Calculated properties

At the DFT-PBEsol level, magnesium telluride (Fm-3m, #225) shows a mean electronic relative permittivity of 9.119.
At the DFT-PBE level, tetragonal perovskite lead titanate shows a mean electronic relative permittivity of 6.984, a long-wavelength refractive index (mean over directions) of 2.643 and a birefringence (extraordinary less ordinary index) of -0.105. In experiments on it, the electronic permittivity is 6.25 and the refractive index is 2.6977 (at 589 nm).
According to DFT-PBE, Tl3AsSe2S (Cm) (+1.6% uniaxial strain along [001]) (remark: doubtful) has a mean electronic relative permittivity of 9.504 and a long-wavelength refractive index (mean over directions) of 3.083.
According to DFT-PBE, Li2PdS2 (Immm, #71) has a mean electronic relative permittivity of 7.575 and a long-wavelength refractive index (mean over directions) of 2.752.
At the AM05 level, AlInN2 (P3m1, #156) (remark: doubtful) shows a mean electronic relative permittivity of 6.407 and a long-wavelength refractive index (mean over directions) of 2.531.
At the DFT (LDA) level, GeN8Si5 (I-4, #82) (at 12 gigapascals) shows a mean electronic relative permittivity of 4.760, a long-wavelength refractive index (mean over directions) of 2.182 and a birefringence (extraordinary less ordinary index) of -0.002.
According to DFT-PBE, zinc-blende scandium nitride (F-43m, #216) (at 4.5 gigapascals) has a mean electronic relative permittivity of 6.671. Measurements on ScN (Fm-3m) find an electronic permittivity of 8.3 (film, spectroscopic ellipsometry).
At the DFT-PBEsol level, BeO2Zn (P3m1, #156) shows a mean electronic relative permittivity of 3.921.